Simulation summary

Formula	Space group	Case	measured	Theory	Remark	Result
RuSi2	Fm-3m, #225	on the lattice of CoSi2	-	LDA	-	density of states within about 0.2 eV of the Fermi level 0.568 states/eV per atom; mean Fermi velocity 6.722 10⁵ m/s; elastic constant C11 355.9 GPa; elastic constant C12 387.6 GPa; elastic constant C44 -38.54 GPa
IrOsS4	P2/m, #10	at 1 GPa	-	rVV10	-	density of states within about 0.2 eV of the Fermi level 0.892 states/eV per atom
Mo2Ti4BN	P-3m1, #164	-	-	LAK	-	density of states within about 0.2 eV of the Fermi level 1.048 states/eV per atom
In2TeP	Imma, #74	at 8 GPa	-	r2SCAN+D4	-	density of states within about 0.2 eV of the Fermi level 0.165 states/eV per atom
ZrTiNbN3	I4mm	+1% biaxial strain in the (001) plane	-	PBEsol	-	density of states within about 0.2 eV of the Fermi level 0.447 states/eV per atom
iron ditelluride	P-3m1, #164	-	-	rev-vdW-DF2	not the ground state	density of states within about 0.2 eV of the Fermi level 1.161 states/eV per atom; mean Fermi velocity 2.547 10⁵ m/s; spin polarisation near the Fermi level -62.96 %; largest spin moment on one atom 1.106 μB
ordered Hf0.2Ti0.8N	R-3m, #166	-	-	PBEsol	-	density of states within about 0.2 eV of the Fermi level 0.400 states/eV per atom
NaCl-type holmium monobismuthide	-	-	ordered moment 10.3 μB (for Ho, give or take 0.6, at a low temperature, by neutron diffraction, on a single crystal)	PBEsol	not the ground state	density of states within about 0.2 eV of the Fermi level 8.919 states/eV per atom; mean Fermi velocity 0.333 10⁵ m/s; spin polarisation near the Fermi level -96.19 %; largest spin moment on one atom 3.570 μB
MnFePtNi5	Immm	+1% uniaxial strain along [001]	-	r2SCAN	-	density of states within about 0.2 eV of the Fermi level 0.458 states/eV per atom; spin polarisation near the Fermi level -36.03 %; largest spin moment on one atom 3.583 μB
WTa	R-3m, #166	-	-	r2SCAN	-	density of states within about 0.2 eV of the Fermi level 0.981 states/eV per atom; mean Fermi velocity 5.223 10⁵ m/s
RuFeP	Amm2, #38	-	-	PBE	-	density of states within about 0.2 eV of the Fermi level 0.887 states/eV per atom; spin polarisation near the Fermi level -6.24 %; largest spin moment on one atom 2.407 μB
PbPdAu2O4	I-4m2, #119	-	-	LAK	-	density of states within about 0.2 eV of the Fermi level 0.318 states/eV per atom
NbHfCN	R3m, #160	-	-	revTPSS	-	density of states within about 0.2 eV of the Fermi level 0.320 states/eV per atom; mean Fermi velocity 6.887 10⁵ m/s
PtTiSTe3	-	atomically thin sheet, +0.75% biaxial strain in its plane	-	PBEsol	doubtful	density of states within about 0.2 eV of the Fermi level 0.235 states/eV per atom
Ga2PtIrSc4	R-3m, #166	+0.8% biaxial strain in the (0001) plane	-	AM05	-	density of states within about 0.2 eV of the Fermi level 0.493 states/eV per atom
ordered Cd0.5Mg0.5	Pm-3m, #221	-	-	LDA	-	density of states within about 0.2 eV of the Fermi level 0.354 states/eV per atom; mean Fermi velocity 13.20 10⁵ m/s
WTa2N3	P-62m, #189	-	-	MS2	-	density of states within about 0.2 eV of the Fermi level 0.481 states/eV per atom
Cd2Zn2O3S	P4/mmm, #123	-	-	PBEsol	doubtful	density of states within about 0.2 eV of the Fermi level 0.109 states/eV per atom
SnCu6Sb	Pmm2, #25	-	-	PBE	-	density of states within about 0.2 eV of the Fermi level 0.222 states/eV per atom
SiHfCN	Cm, #8	-	-	SCAN	doubtful	density of states within about 0.2 eV of the Fermi level 0.107 states/eV per atom
B1 hafnium monocarbide	-	-	shear modulus 195 GPa (B1 NaCl, 298 K), Young's modulus 464 GPa, C11 500 GPa (B1 NaCl, 298 K), C12 114 GPa (B1 NaCl, 298 K), C44 180 GPa	LDA	-	density of states within about 0.2 eV of the Fermi level 0.144 states/eV per atom; shear modulus (Hill average) 197.4 GPa; Young's modulus (Hill average) 475.4 GPa; elastic constant C11 580.6 GPa; elastic constant C12 111.4 GPa; elastic constant C44 175.8 GPa
Cu3Au-type Rh3Hf	-	at 15 GPa	-	PBE	-	density of states within about 0.2 eV of the Fermi level 0.782 states/eV per atom; mean Fermi velocity 4.746 10⁵ m/s
Ta3WC4	C2/m	+3% biaxial strain in the (001) plane	-	PBEsol+SOC	-	density of states within about 0.2 eV of the Fermi level 0.388 states/eV per atom
Nb3Zr2C2N3	R3m, #160	-1% biaxial strain in the (11-20) plane	-	LDA	-	density of states within about 0.2 eV of the Fermi level 0.335 states/eV per atom
Pb2ZrNbO6	P4mm	-	-	AM05	-	density of states within about 0.2 eV of the Fermi level 0.278 states/eV per atom
NbHfO4	Cmmm, #65	-	-	PBE	-	density of states within about 0.2 eV of the Fermi level 0.490 states/eV per atom
Pb2TiTaO6	I4/m	on the lattice of Ca2TiTaO6	-	r2SCAN	-	density of states within about 0.2 eV of the Fermi level 0.254 states/eV per atom
ReSSe	P63mc	-	-	optB88-vdW	-	density of states within about 0.2 eV of the Fermi level 1.048 states/eV per atom; shear modulus (Hill average) 17.57 GPa; Young's modulus (Hill average) 46.09 GPa; elastic constant C11 63.02 GPa; elastic constant C12 21.08 GPa; elastic constant C13 34.39 GPa
beta-nickel monoaluminide	-	at 1.5 GPa	-	WC	-	density of states within about 0.2 eV of the Fermi level 0.411 states/eV per atom; mean Fermi velocity 7.024 10⁵ m/s
titanium(IV) selenide	-	atomically thin sheet, +1% biaxial strain in its plane	-	PBEsol	-	density of states within about 0.2 eV of the Fermi level 0.291 states/eV per atom; energy relative to the unstrained cell 1.639 meV/atom; mean in-plane stress, positive in tension 0.722 N/m
Pd6SiGe2	P-6, #174	-	-	PBE	-	density of states within about 0.2 eV of the Fermi level 0.245 states/eV per atom
4H-Cu	P63/mmc	-	-	PBE	-	density of states within about 0.2 eV of the Fermi level 0.314 states/eV per atom; mean Fermi velocity 9.783 10⁵ m/s